Al3NiPt2 in P-4m2, zinc dopant on a platinum site, substituted fraction x = 1/8; HSE12s; DOS near EF (about ±0.4 eV): 0.376 states/eV per atom
HfZrTi3N5 in I4mm; r2SCAN; DOS near EF (about ±0.4 eV): 0.410 states/eV per atom
WMoSiGe3 in Cm, neutral Ge vacancy (next to 3 Ge, 3 Mo, 2 Si and 2 W), 36-atom cell; r2SCAN; DOS near EF (about ±0.4 eV): 0.333 states/eV per atom
CaTi2Ir2 in I4/mmm, neutral Ir interstitial, 25-atom cell; vdW-DF-C09; DOS near EF (about ±0.4 eV): 0.630 states/eV per atom
CrMnPd6 in P4/mmm, zinc dopant on a manganese site, substituted fraction x = 1/4; r2SCAN; DOS near EF (about ±0.4 eV): 1.057 states/eV per atom; spin polarisation in the vicinity of the Fermi level: 23.38 %; net spin magnetisation per cell: 27.58 μB; maximum spin magnetic moment on a single atom: 4.327 μB
Au2CaIn in P63/mmc; r2SCAN; DOS near EF (about ±0.4 eV): 0.369 states/eV per atom
MgCu4Bi in F-43m, Mn substituting for Cu, 1 in 16; LDA (remark: doubtful); DOS near EF (about ±0.4 eV): 0.382 states/eV per atom
CaPd12 in P6/mmm; HSE06; DOS near EF (about ±0.4 eV): 0.873 states/eV per atom; Voigt–Reuss–Hill shear modulus: 31.24 GPa; Young's modulus (Voigt–Reuss–Hill average): 87.16 GPa; c11: 189.6 GPa; c12: 113.3 GPa; c13: 121.0 GPa
AgGaPd2Sc4 in R-3m, neutral silver vacancy, 32-atom supercell; r2SCAN; DOS near EF (about ±0.4 eV): 0.651 states/eV per atom
CoNi2Si4Ti2 in P-3m1, neutral silicon-on-nickel antisite, 36-atom supercell; r2SCAN; DOS near EF (about ±0.4 eV): 0.308 states/eV per atom
Ni; PBEsol+SOC; DOS near EF (about ±0.4 eV): 1.517 states/eV per atom; maximum spin magnetic moment on a single atom: 0.613 μB; maximum on-site orbital magnetic moment (absolute value): 0.043 μB [experimental value: ordered moment 0.62 μB (for Ni, neutron scattering)]
Hf5In2 in P-1, zinc dopant on an indium site, substituted fraction x = 1/8; SG4; DOS near EF (about ±0.4 eV): 0.944 states/eV per atom
HfTi3VN5 in R3m, Fe substituting for V, 1 in 4; PBEsol (remark: doubtful: two programs disagree under PBEsol); DOS near EF (about ±0.4 eV): 0.430 states/eV per atom; net spin magnetisation per cell: 3.943 μB; maximum spin magnetic moment on a single atom: 2.901 μB
La2CuO4 in Cmce, In substituting for Cu, 1 in 4; PBEsol; DOS near EF (about ±0.4 eV): 0.090 states/eV per atom
Ga2MoTi3 in P4/mmm, aluminum dopant on a gallium site, substituted fraction x = 1/8; LDA; DOS near EF (about ±0.4 eV): 0.729 states/eV per atom
Ag4AlBa2Ga3 in C222; MS-PBEl; DOS near EF (about ±0.4 eV): 0.575 states/eV per atom